DFT results

TaWCo6 [P-6m2], neutral Ta on the Co site (TaCo) (site 2 of 2), simulation box of 24 atoms; DFT-PBEsol; average outward movement of the atoms coordinating the defect site 0.060 angstrom; maximum change in position of a host atom 0.185 angstrom
CdHg2Te3 [P2], Hg-site In (InHg) (site 2 of 3), 1 in every 8 substituted; DFT (LDA); theoretical highest occupied to lowest unoccupied eigenvalue gap 0.000 eV
CuI [P3m1], 2D form, 4 layers thick; DFT-HSE06; electron affinity χ 2.62 eV; vs lab value: CuI (F-43m): electron affinity 2.1 eV
Ga4Se3S [Cm], sheet, 2 layers; rev-vdW-DF2 (remark: doubtful); E_vac − E_VBM 5.67 eV
SnMgSTe [R3m], neutral S on the Te site (STe), pure-element reservoirs, 28-atom supercell; DFT-r2SCAN (remark: doubtful: it includes the strain energy of another functional's geometry); ΔE_f -0.69 eV
ordered PtNiGe0.75Si1.25 [Pm], Ni-site Cu (CuNi) (next to 4 Pt and 6 Si), 1 in every 8 substituted; rev-vdW-DF2 (remark: doubtful: it includes the strain energy of another functional's geometry); ΔE_sub 1.17 eV
Li2O [Fm-3m]; SevenNet-0 (machine-learned potential); cell volume per atom 8.4 Å³/atom; vs lab value: volume 8.19 Å³/atom (diffraction)
BaNa9 [P-6m2], (11-20) face, thickness t = 3.9 Å; WC; WF 1.98 eV
InGa6As2Sb5 [R3m]; DFT-PBEsol; density of states N(E) averaged over approximately E_F ± 0.4 eV 0.046 states/eV per atom
Mg2BiSb3O12 [Cmm2]; HSE03; theoretical bandgap energy 1.92 eV
Rb2NiF6 [Fm-3m], (110) face, thickness t = 5.9 Å; DFT-PBE; electron affinity χ 5.85 eV
ordered SrZr0.5Ti0.5O3 [I4/m], (100) face, thickness t = 5.6 Å; DFT-PBEsol; specific surface energy 1.00 J/m2
ordered Si0.5Ge0.5 [Cm]; DFT-PBE; unit-cell parameter a 13.15 angstrom; unit-cell edge length b 3.968 angstrom; cell parameter along the c axis 5.610 angstrom; ρ_calc 3.787 g/cm3; mean nearest-neighbour (NN) spacing 2.403 angstrom; conventional unit cell angle β 115.2 degrees
MgCd2Zn3O6 [Cm], neutral Cd vacancy defect (VCd) (site 2 of 2), simulation box of 36 atoms; r2SCAN+rVV10; M_tot per cell 2 μB; largest local spin magnetic moment μ_spin 0.326 μB
ordered Hf0.25Ti0.75Si0.5Ge0.5 [Pm], Ti-site Ta (TaTi) (site 3 of 3), 16.7% Ta-doped; DFT-PBE (remark: doubtful: the average over energy may be far from the value at the Fermi level itself, and can even change the other way); density of states N(E) averaged over approximately E_F ± 0.4 eV 0.478 states/eV per atom
Al5InN6 [P31m], (10-10) surface, 9.6 Å film; DFT (LDA); E_vac − E_VBM 6.28 eV